PET-MAD-S 1.6+D3(BJ) (machine-learned potential) gives monoclinic KRbCs2F4 (P2/m) an average volume per atom of 23.3 Å³/atom.

r²SCAN gives trigonal Sr2H2O2ClBr (P3m1) an average volume per atom of 19.4 Å³/atom.

GGA-PBEsol predicts that Ta2O5 (C2/m) (at 9 GPa) has an average volume per atom of 12.9 Å³/atom. Experiment gives Ta2O5 (Pmmm) at ambient pressure a volume of 12.73 Å³/atom (diffraction).

GGA-PBEsol gives monoclinic KRbS5 (Cm) (at a pressure of 1.5 GPa) an average volume per atom of 26.1 Å³/atom.

r²SCAN gives orthorhombic palladium monotelluride (Cmcm) an average volume per atom of 23.2 Å³/atom. Experiment gives PdTe (P63/mmc) a volume of 21.17 Å³/atom (diffraction).

BEEF-vdW gives monoclinic CdCu2SiS2Te2 (C2) (+1% strain applied along the [001] axis) an average volume per atom of 24.4 Å³/atom.

PBEsol+D3(BJ) gives Cd2HgSTe2 (P3m1) an average volume per atom of 30.0 Å³/atom.

mBEEF predicts that MgHf2Ti (P4/mmm) has an average volume per atom of 20.4 Å³/atom.

r2SCAN+rVV10 gives rhombohedral SnMgGe2O6 (R3) an average volume per atom of 13.5 Å³/atom.

r²SCAN gives monoclinic Ag2CuRbTeSe (Cm) an average volume per atom of 32.4 Å³/atom.

r²SCAN gives In5As4Sb (I-4m2) (+0.8% uniaxial strain along [001]) an average volume per atom of 29.9 Å³/atom.

MACE-MPA-0 (machine-learned potential) gives monoclinic VHfCa2Sb4 (P2/m) an average volume per atom of 27.1 Å³/atom.

SCAN+rVV10 predicts that 1T-HfSe2 (P-3m1) (at 3 GPa) has an average volume per atom of 23.3 Å³/atom.

MS-B86bl gives HgZnS2 (R3m) (remark: doubtful: the cell isn't fully relaxed) an average volume per atom of 23.2 Å³/atom.

MS1 gives Pd5Sn (C2/m) an average volume per atom of 15.3 Å³/atom.

PET-MAD-S 1.6 (machine-learned potential) predicts that anatase (titanium dioxide) (+0.5% strain applied along the [110] axis) has an average volume per atom of 11.4 Å³/atom. Experimentally, unstrained TiO2 (I41/amd) has a volume of 11.36 Å³/atom (diffraction).

PET-OMat-S (machine-learned potential) predicts that trigonal Ta2SrBa3O9 (P-3m1) (+1.2% isotropic strain within the (10-10) plane) has an average volume per atom of 16.3 Å³/atom. When unstrained Ta2SrBa3O9 (P63/mmc) is measured, the volume is 16.34 Å³/atom (diffraction).

LDA predicts that A15 Mo3Pt (Pm-3n) has an average volume per atom of 15.0 Å³/atom. Experiment gives it a volume of 15.50 Å³/atom (diffraction).

r²SCAN predicts that tetragonal Ag2Ba2SeTeF2 (P4mm) (+3% isotropic strain within the (100) plane) has an average volume per atom of 24.7 Å³/atom.

WC gives tetragonal AgTi2 (I4/mmm) an average volume per atom of 16.7 Å³/atom.

GGA-PBEsol gives orthorhombic ZnPd3O6 (Cmmm) an average volume per atom of 10.9 Å³/atom.

PET-OMat-S (machine-learned potential) gives Pb3Si2 (R-3m) an average volume per atom of 33.1 Å³/atom.

SCAN predicts that tetragonal Al2PtNb (P4/mmm) (remark: doubtful: it relaxed to a cell whose proportions differ from the given one's by over 8%) has an average volume per atom of 15.3 Å³/atom.

HSE predicts that rhombohedral ordered Ge1.5Sn1.5C (R3m) has an average volume per atom of 19.8 Å³/atom.

LDA gives tetragonal Ga2Sr3O6 (I4/mmm) an average volume per atom of 13.0 Å³/atom.

LDA predicts that antiperovskite Mg3NBi has an average volume per atom of 16.9 Å³/atom.

r2SCAN+rVV10+SOC gives trigonal Pb2P2Te5 (P-3m1) an average volume per atom of 29.1 Å³/atom.

HSE predicts that rhombohedral Al2ScCNO (R-3m) (+1.5% strain applied along the [11-20] axis) has an average volume per atom of 11.2 Å³/atom.

PET-OMat-S (machine-learned potential) predicts that rhombohedral InNaS2 (R-3m) has an average volume per atom of 21.6 Å³/atom. In experiments on InNaS2 (R-3m), the volume is 20.76 Å³/atom (diffraction).

r²SCAN gives tetragonal V3NbCo4 (I4/mmm) an average volume per atom of 12.0 Å³/atom.

HSE gives trigonal VTi3C2Ge2 (P3m1) an average volume per atom of 12.7 Å³/atom.

SCAN gives tetragonal Sn4AuNi (P4/mmm) an average volume per atom of 22.1 Å³/atom.